Simulation summary

Within r2SCAN-D4/SMD//B3LYP-D4 with no outer waters, [Ru(H2O)6]³⁺(aq) + CH4N2S(aq) ⇌ [Ru(CH4N2S)(H2O)5]³⁺(aq) + H2O (ligand, in any protonation state: thiourea) (remark: the same calculation in ωB97M-V/SMD missed its lab check; the method's mean absolute error on like measurements is 8.8 log units) is found to have a common logarithm of the equilibrium binding constant at 25 °C of 12.3.
Vacancy-mediated molybdenum diffusion in ZrB2 (#191) (substitutional on the Zr site, paired with V_Zr) was studied in RPBE on r2SCAN geometries, where its local magnetic moment on Mo in the transition state equals 0.86 μB.
Rh3In2S2 (#166) (r2SCAN-relaxed structure) was studied in HSE06 + Boltzmann transport with a constant mean free path (remark: the same calculation in r2SCAN missed its lab check), where its ordinary Hall effect (OHE) coefficient in a weak a-axis magnetic field at 295 K (negative for electrons) equals 4.56 ×10⁻¹⁰ m³/C, its low-field ordinary Hall coefficient R_H at 295 K for B ∥ c equals 7.02 ×10⁻¹⁰ m³/C and its ordinary ⟨R_H⟩ (295 K, B → 0, orientation average) equals 5.38 ×10⁻¹⁰ m³/C.
CHCHCCH adsorbed on Ru(10-15) was studied in rev-vdW-DF2, where its Bader charge on the adsorbate (net) equals -1.00 e, its adsorbate-induced work function change, one adsorbate per 1.35 nm² equals -0.26 eV and its harmonic ν_max of the adsorbate equals 2993 1/cm.
ZrO2 (#137) (tetragonal structure, in shear on (010) along [100], other stresses relaxed) was studied in r2SCAN, where its separation of the zirconium–oxygen neighbours most extended by the load when sheared to 0% strain equals 2.399 Å, its separation of the zirconium–oxygen neighbours most extended by the load when sheared to 1.4% strain equals 2.399 Å, its separation of the zirconium–oxygen neighbours most extended by the load when sheared to 3.5% strain equals 2.405 Å and its separation of the zirconium–oxygen neighbours most extended by the load when sheared to 7% strain equals 2.426 Å.
Within HSE06, a Ge dangling bond (backed by three Ge) near the interface of Al2O3 on Ge(001) (0.6 Å into the Ge from interface 2, the lower (001) face of Ge against Al2O3, total charge +1, reaction: Ge-H + H in a bond of the channel → bare Ge + H2) (remark: one path at one site in one model; an end point may not be fully relaxed; more than one step, with one saddle converged; the path dips below its start; the reactants have a lower arrangement; not checked against measurements) is found to have a forward reaction barrier of 0.74 eV.
Within ωB97M-V//ωB97X-D3(BJ), the gas-phase dissociative electron attachment e⁻ + CuCp(CNMe) → Cu(CNMe) + Cp⁻ (CNMe: methyl isocyanide) (remark: not checked against measurements) is found to have a reaction threshold energy from thermochemistry at 0 K of 1.95 eV.
Within r2SCAN+rVV10, polar orthorhombic Hf0.5Zr0.5O2 (space group 29) with cation-site Al at 6.25% and compensating O vacancies on 1.56% of the O sublattice (in-plane cell vectors of the polar phase's (001) plane scaled by -1% biaxial strain, own orientation of lowest energy, one special quasi-random Hf15Zr15Al2O63 cell) is found to have an average QTAIM atomic charge of Al of 2.60 e, an average QTAIM atomic charge of Hf of 2.73 e, an average QTAIM atomic charge of Zr of 2.68 e and an average QTAIM atomic charge of O of -1.37 e.
Within RPBE//r2SCAN+rVV10, the reaction Sc(OCH3)* + 2 F* → Sc vacancy + ScF2(OCH3)(g) at a top Sc atom (originally bonded to 5 F) on ScF3(100) at its fivefold site (1.62 nm² cell) (remark: not checked against measurements; the vacancy's form may be peculiar to r2SCAN+rVV10) is found to have an etch product desorption energy of 4.49 eV.
The reaction [C2H3O2]* + Ru(cymene)(chd) → [C2H3O2]Ru(cymene)* + chd (Ru(cymene)(chd) = (1,3-cyclohexadiene)(p-cymene)ruthenium) at a full inhibitor layer of acetic acid (bound by AcOH + OH* → C2H3O2* + H2O; 3.4 per nm²), less one molecule per cell, on amorphous SiO2 surface with an OH density of 4.1 nm⁻² (surface cell area 1.45 nm²) was studied in rev-vdW-DF2//r2SCAN+rVV10 (remark: not checked against measurements; one patch of a glass that a learned potential made; the slab has a lower form), where its ΔE_r for non-interacting reactants going to non-interacting products equals 1.59 eV.
Within r2SCAN+rVV10, a coherent epitaxial Ru film on Ir(110) (film thickness of 3 monolayers) is found to have an electron work function of 4.47 eV, a d_min(first layer–Ir_sub) of 2.69 Å, a Bader charge q per atom, first atomic layer of 0.20 e, a layer-resolved Hirshfeld spin moment per atom of the top layer, absolute value of 0.18 μB and a surface d-band center vs. E_F, top layer of -1.52 eV.
An O atom (bonded to 3 Ga; 2.51 Å from the defect) at an O vacancy (charge +2; the missing O was bonded to 3 Ga; nearest metals Ga at 2.1 Å, Ga at 2.6 Å, Ga at 2.7 Å, Ga at 3.1 Å and Ga at 3.4 Å) in a-In-Ga-O (cation ratio In:Ga = 1:5) was studied in r2SCAN (remark: such values missed their lab check; a learned potential made the glass; includes a lasting rearrangement of the glass), where its ¹⁷O QCC (C_Q) equals 6.86 MHz and its asymmetry η_Q of the quadrupole coupling tensor equals 0.03.
Within scalar-relativistic CCSD(T), an isolated neutral Ba–Hg atom pair (ΔE = E_pair − ΣE_atom, lowest electronic state identified) (remark: not checked against measurements) is found to have an interatomic potential at 1.1 Å of 239.3 eV, an interatomic potential at 1.2 Å of 156.3 eV, an interatomic potential at 1.3 Å of 104.1 eV, an interatomic potential at 1.4 Å of 70.58 eV, an interatomic potential at 1.5 Å of 48.58 eV and an interatomic potential at 1.6 Å of 33.90 eV.
a gas-phase WO2Cl2 + NH3 → W(NH2O)(OH)Cl2 addition intermediate (singlet, whose only reacting bonds are the old H-N and the new N-O) was studied in ωB97M-V//ωB97X-D3(BJ) (remark: not checked against measurements; strong spin-orbit coupling is left out), where its enthalpy change from the free reactants at 298 K equals 353.0 kJ mol⁻¹.
C on O's site in HfO2 (Pca21) (charge -1, spin 1/2, on the O site with 4 Hf at a mean 2.18 Å, about C1 symmetry, nucleus: O with 3 Hf at 2.09 to 2.12 Å, 4.26 Å from the atom with the most spin) was studied in r2SCAN on HSE06 geometries (remark: the electron may be partly the host's own), where its e²qQ/h for ¹⁷O equals 1.75 MHz and its spin-up minus spin-down electron count in the atom's Voronoi cell equals 0.018 electrons.
Within ωB97X-D3(BJ), gaseous NCl2Br⁺ (doublet, cation of: bromodichloroamine) is found to have a centre-to-ligand N–Cl distance of 1.641 Å, a N-Br internuclear distance of 1.808 Å, a ∠Br–N–Cl of 120 deg and a Cl–N–Cl valence angle of 119 deg.
the Σ51 (551)[1-10] symmetric tilt grain boundary in rock-salt TiC was studied in PBEsol (remark: not checked against measurements), where its separation work equals 5.70 J/m².
Within r2SCAN+rVV10, germanium-doped Hf0.5Zr0.5O2 in the polar Pca2_1 phase, Ge on 6.25% of cation sites ((111) film, biaxial strain ε = -2%, one quasi-random cation arrangement in a Hf15Zr15Ge2O64 cell) is found to have a CN_eff(O) of 3.2 and a mean bond length around O of 2.097 Å.
A surface Zn atom (bonded to 3 O, and to O of the adsorbate; 1.0 Å below the adsorbate-free surface's top heavy atom) beside the adsorbed product of the step O-Mg(C5H5)* + H2O → O-Mg(OH)* + CpH (earlier: MgCp2 binds at O-H and loses Cp as CpH) on OH-terminated amorphous InGaZnO4 (6.9 OH nm⁻²) (at a coverage of 0.86/nm²) was studied in r2SCAN ΔSCF on r2SCAN+rVV10 geometries (remark: its lab check passed, but had no case like this; one small patch, and a learned potential made the glass; the surface is metastable, as it has a lower form; the product may have lower forms), where its Zn 2p3/2 CLS relative to the substrate component equals -0.10 eV, its Zn 2p3/2 initial-state shift vs. the substrate line equals -0.56 eV and its final-state component of the Zn 2p3/2 CLS (referenced to the substrate line) equals 0.46 eV.
Within r2SCAN, Ba2Nb5O9 (#123) is found to have a lattice constant a of 4.179 Å and a lattice parameter c of 12.248 Å. Experiment gives it a = 4.17, c = 12.228 Å (diffraction).
Within rev-vdW-DF2, SiClI on the Si-terminated (111) surface of NiSi2 (remark: some starts fell apart, so it may be short-lived) is found to have a Bader charge on the adsorbate (net) of -0.14 e, an adsorbate-induced work function change, one adsorbate per 1.15 nm² of 0.26 eV and a harmonic ν_max of the adsorbate of 464 1/cm.
gaseous SnCl4(SMe2)⁺ (doublet, in loosely held pieces, cation of: tetrachloro(dimethyl sulfide)tin) was studied in ωB97X-D3(BJ), where its closest Sn-Cl distance equals 2.251 Å and its Sn-S internuclear distance equals 4.073 Å.
4H-SiC(0001), with one H on each top Si atom, after adsorbing 3.1 HCl per nm² (0.98 nm² supercell) was studied in r2SCAN+rVV10 (remark: a rebuilt layer, which a real surface needn't reach; on the hexagonally stacked one of this polytype's two terraces), where its mean net atomic charge (Bader) before modification, surface Si that gains 1 added Cl neighbours equals 2.87 e, its mean Bader charge of surface Si bonded to 1 added Cl, after modification equals 2.94 e, its starting mean length of the surviving Si–C back bonds at surface Si to which 1 added Cl will be bonded equals 1.879 Å and its mean Si–C back-bond length after modification, intact back bonds of surface Si bonded to 1 added Cl equals 1.861 Å.
Within r2SCAN ΔSCF on r2SCAN+rVV10 geometries, a surface Ti atom (bonded to 8 Si, and to C of the adsorbate; 0.1 Å above the adsorbate-free surface's top heavy atom) beside intact adsorbed HfCp(NMe2)3 on TiSi2(001) (Strukturbericht C54, clean surface) (at a coverage of 0.64/nm²) (remark: its lab check passed, but had no case like this; the thin slab distorts; the surface is metastable, as it has a lower form; partly dissociated, with a bond stretched by over 18%) is found to have a Ti 2p3/2 CLS relative to the substrate component of 0.62 eV, a Ti 2p3/2 initial-state shift vs. the substrate line of 0.96 eV and a final-state component of the Ti 2p3/2 CLS (referenced to the substrate line) of -0.34 eV.
C on S's site in free-standing monolayer WSSe (Janus 2H) was studied in rev-vdW-DF2 (remark: such values missed their lab check), where its acceptor ionization energy (0/-1) equals 1.21 eV, its E_CBM - E(0/-1) equals 0.53 eV, its (0/-1) charge transition level relative to the vacuum level equals -4.43 eV, its E(-1/-2) - E_VBM equals 2.23 eV, its E_CBM - E(-1/-2) equals -0.48 eV and its (-1/-2) charge transition level relative to the vacuum level equals -3.41 eV.
polar orthorhombic (Pca21) ZrO2 with Al on 6.25% of the cation sites, Si on 3.12% of the cation sites and compensating vacancies on 1.56% of the O sites (stress-free, one quasi-random Zr29Al2SiO63 cell) was studied in r2SCAN+rVV10 (remark: the polar phase is strongly distorted), where its CN_eff(O) equals 3.1 and its mean bond length around O equals 2.093 Å.
AsH3 adsorbed on a bare NiAl(110) slab (molecular adsorption, coverage 1.08 nm⁻²) was studied in RPBE (remark: at best metastable, as a reacted form is lower in r2SCAN+rVV10), where its shortest interfacial As-Ni bond, adsorbate As to substrate Ni equals 2.38 Å.
the gas-phase reaction NiCl2(PH3) → NiCl2 + PH3 was studied in ωB97M-V//PBE0-D3(BJ) (remark: this method missed its lab check; a ground state's spin is unsure), where its BDE at 298 K equals 75.3 kJ mol⁻¹, its Gibbs free energy of reaction at 298 K and 1 bar equals 42 kJ mol⁻¹, its Gibbs free energy of reaction at 500 K and 1 bar equals 19 kJ mol⁻¹ and its Gibbs free energy of reaction at 700 K and 1 bar equals -4 kJ mol⁻¹.
The reaction SiH4(g) + Cl* → H* + SiH3Cl(g) (exchange with a surface group; the two bonds swap partners) at a surface Si atom on Cl/Si(001)-(2×1) (2.36 nm² supercell) was studied in ωB97M-V//r2SCAN+rVV10 (remark: not checked against measurements), where its barrier height referenced to the adsorbed state equals 1.65 eV, its saddle-point energy relative to the separated reactants equals 1.50 eV and its E_a,rev (from adsorbed products) equals 1.58 eV.
An O atom (bonded to 3 In at 2.03 to 2.09 Å) in amorphous In-Zn oxide (In:Zn = 5:1) (defect-free, quenched sample 1) was studied in HSE06 on r2SCAN geometries (remark: such values missed their lab check; a learned potential made the glass), where its ¹⁷O QCC (C_Q) equals 5.54 MHz.
Within B2GP-PLYP-D3(BJ)//ωB97X-D3(BJ), e + TiCl(NH2)3 → NH2 + TiCl(NH2)2+ + 2e (dissociative ionization, gas phase) (remark: not checked against measurements) is found to have a reaction threshold energy from thermochemistry at 0 K of 10.74 eV.
Within binary-encounter-Bethe (BEB) theory on Hartree-Fock orbitals with an ωB97M-V threshold, gaseous TeH(NEtMe) (name: (ethylmethylamido)hydridotellurium) (remark: not checked against measurements) is found to have an electron-impact ionization rate constant (Maxwellian EEDF, T_e = 2 eV) of 7.8e-16 m³/s, an electron-impact ionization rate constant (Maxwellian EEDF, T_e = 3 eV) of 4.9e-15 m³/s, an electron-impact ionization rate constant (Maxwellian EEDF, T_e = 5 eV) of 2.6e-14 m³/s and an electron-impact ionization rate constant (Maxwellian EEDF, T_e = 10 eV) of 1.2e-13 m³/s.